Calculated properties

Calculations on CuAuSn8 (C222) with GGA-PBEsol (remark: without LO-TO splitting) yield a highest zone-center phonon frequency of 156 cm-1.
Calculations on NbN (Pm-3m) with GGA-PBEsol yield a density of states within about 0.4 eV of the Fermi level of 0.709 states/eV per atom.
Experimentally, TiO2 (I41/amd) has a volume of 12.01 Å³/atom (diffraction). Calculations on anatase TiO2 with PET-MAD-S 1.6+D3(BJ) (machine-learned potential) yield a volume of 11.2 Å³/atom.
With GGA-PBEsol, we obtain for V2RhC (P63/mmc) an elastic constant C33 of 484.0 GPa, an elastic constant C44 of 88.99 GPa, a Poisson's ratio (Hill average) of 0.306, a longitudinal speed of sound in a polycrystal of 7.207 km/s, a transverse speed of sound in a polycrystal of 3.808 km/s and an elastic Debye temperature of 567.1 K.
With GGA-PBEsol, we obtain for SrPb5S6 (C2/m) a hole mass (harmonic mean over directions) of 0.314 m_e, a shear modulus (Hill average) of 31.50 GPa, a Young's modulus (Hill average) of 80.20 GPa, a Poisson's ratio (Hill average) of 0.273 and a longitudinal speed of sound in a polycrystal of 3.791 km/s.
With r2SCAN meta-GGA, we obtain for GaV2C (R3m, #160) a volume of 11.8 Å³/atom.
With GGA-PBEsol, we obtain for PtIrGe (P-62m, #189) a bulk modulus of 238 GPa.
With PET-OMat-S (machine-learned potential), we obtain for In2Sr2PAs (P-6m2, #187) a formation energy of -0.45 eV/atom.
Calculations on ScYSrTe4 (P2/m, #10) (+2.4% equibiaxial strain in (001), other strain components zero) with QSGW yield a calculated smallest direct gap of 1.847 eV.
Calculations on GaTa3 (Pm-3n, #223) with GGA-PBEsol yield a formation energy of -0.10 eV/atom.
Calculations on Ag2ZnIn (R3m) with r2SCAN meta-GGA yield a phonon-limited resistivity at 300 K of 9.1 μΩ cm.
Calculations on ε-Bi2O3 (Pccn) with r2SCAN meta-GGA (remark: without LO-TO splitting) yield a highest zone-center phonon frequency of 612 cm-1.
Calculations on Na2AcLuTe4 (P2/m) with rMS-RPBEl yield a formation energy of -1.35 eV/atom.
Calculations on Be3CdSe2Te2 (Fmm2) with HSE06 hybrid DFT yield a hole mass (harmonic mean over directions) of 0.301 m_e.
Calculations on GaCo2LiS4 (I-42m, #121) with GGA-PBEsol yield an elastic Debye temperature of 336.2 K.
With HSE06 hybrid DFT, we obtain for RuCaBa2Se6 (I4/m, #87) (remark: doubtful) a calculated band gap of 0.86 eV.
Measurements on unstrained Ca3WO6 (P21/c) find a band gap of 3.6 eV (powder, diffuse reflectance). With r2SCAN meta-GGA, we obtain for Ca3WO6 (P21/c) (+2.25% shear strain between [100] and [010]) a calculated band gap of 3.63 eV.
Calculations on ordered Hf0.5Zr0.5Au (P4mm, #99) with GGA-PBEsol yield a lowest optical phonon at the zone centre (negative if imaginary) of 95.78 cm⁻¹, a resistivity from phonons at 300 K (in the basal plane) of 13.49 μΩ cm, a resistivity from phonons at 300 K (along c) of 19.71 μΩ cm, an electron-phonon coupling constant λ of 0.252 and an electrons' mean free path at 300 K of 9.116 nm.
Calculations on Cu2ZrSc (P4mm, #99) with MS-B86bl yield a density of states within about 0.2 eV of the Fermi level of 0.923 states/eV per atom and a mean Fermi velocity of 2.709 10⁵ m/s.
With r2SCAN+rVV10, we obtain for AuAg2RbS2 (C2/m, #12) (-1.6% (010) biaxial strain) a volume of 25.9 Å³/atom.
Calculations on L12 CrNi3 (Pm-3m) with GGA-PBEsol (remark: without LO-TO splitting) yield a highest zone-center phonon frequency of 288 cm-1.
With SevenNet-0 (machine-learned potential), we obtain for SnHf2As3 (P-4m2, #115) a volume of 20.2 Å³/atom.
With mBEEF, we obtain for Al5GaSb3As3 (P3m1, #156) a hole mass (harmonic mean over directions) of 0.214 m_e.
With PET-OMAD-S (machine-learned potential), we obtain for wurtzite BP (P6_3mc, #186) a lowest optical phonon at the zone centre (negative if imaginary) of 191.0 cm⁻¹.
With GGA-PBEsol, we obtain for PdKCsCl4 (Pmmm, #47) (-1.5% (001) biaxial strain) a calculated smallest direct gap of 1.615 eV.
Experimentally, Ca3N2 (α, anti-bixbyite, Ia-3) has a band gap of 1.55 eV. Calculations on Ca3N2 (P6_3/mmc, #194) with GGA-PBEsol yield a calculated smallest direct gap of 1.443 eV.
Calculations on Bi6Zr2HfCa3 (C2/m, #12) with GGA-PBEsol yield a volume of 28.8 Å³/atom.
With GGA-PBEsol, we obtain for ordered Sr0.5Ca0.5Cl (R-3m, #166) an elastic constant C13 of 23.48 GPa, an elastic constant C33 of 38.23 GPa, an elastic constant C44 of 6.53 GPa, a Poisson's ratio (Hill average) of 0.370, a longitudinal speed of sound in a polycrystal of 3.912 km/s and a transverse speed of sound in a polycrystal of 1.776 km/s.
Calculations on MgZrPdCu (F-43m) with GGA-PBEsol yield a density of states within about 0.2 eV of the Fermi level of 0.779 states/eV per atom, a mean Fermi velocity of 3.986 10⁵ m/s, a shear modulus (Hill average) of 40.91 GPa, a Young's modulus (Hill average) of 110.4 GPa, an elastic constant C11 of 159.5 GPa and an elastic constant C12 of 104.0 GPa.
Calculations on NiBa3O4 (R-3c, #167) (ε_[11-20] = -2.4%, uniaxial) with HSE06 hybrid DFT yield a volume of 18.3 Å³/atom.
Experiment gives unstrained Co2Yb (Fd-3m) a volume of 15.04 Å³/atom (diffraction). With DFT-LDA, we obtain for C15 Co2Yb (+3% (001) biaxial strain) (remark: doubtful) a volume of 13.1 Å³/atom.
Calculations on half-Heusler BiRhHf with PET-OMat-S (machine-learned potential) (remark: without LO-TO splitting) yield a highest zone-center phonon frequency of 176 cm-1.